Computed values

MS-B86bl predicts that InGa2Al2N5 in I-4m2 has a volume of 12 Å3/atom. GFN1-xTB (tight binding) predicts that In2GaP3 in Cmc21 has a volume of 25 Å3/atom. rev-vdW-DF2 predicts that Cd5HgSe4Te2 in P3m1 ([11-20] axis strained uniaxially by +3%) has a volume of 32 Å3/atom. r²SCAN gives Mg2GaPN4 in Pmn21 a volume of 11 Å3/atom. OFR2 gives TaW4 in R-3m a volume of 16 Å3/atom. PBEsol predicts that ScTiMn4 in F-43m has a volume of 13 Å3/atom. OFR2 predicts that Ta3W2 in R-3m has a volume of 17 Å3/atom. r²SCAN gives Ca3AlN3 in P4/mmm ([001] axis strained uniaxially by -1%) a volume of 16 Å3/atom. r²SCAN+SOC predicts that Cd2Mg2S3Se in Pmm2 has a volume of 25 Å3/atom. As measured, CoSi2 (Fm-3m) has a volume of 12.87 Å³/atom (diffraction). SCAN predicts that fluorite-type CoSi2 in Fm-3m has a volume of 12 Å3/atom. In experiments on VIr (P4/mmm), the volume is 13.79 Å³/atom (diffraction). r²SCAN gives VIr in Pmma a volume of 14 Å3/atom. PBEsol gives TbOF in P4/nmm a volume of 12 Å3/atom. BLYP gives BaPtZn in P-6m2 a volume of 28 Å3/atom. PET-MAD-S 1.6 (machine-learned potential) gives In7Al in Fm-3m a volume of 25 Å3/atom. Measurements on TaSi2 (P6422) at ambient pressure find a volume of 14.47 Å³/atom (diffraction). MS-PBEl predicts that C40 TaSi2 in P6222 (at 10 GPa) has a volume of 14 Å3/atom. SCAN+rVV10 predicts that ScAuO2 in R-3m ((0001)-plane biaxial strain: +1%) has a volume of 14 Å3/atom.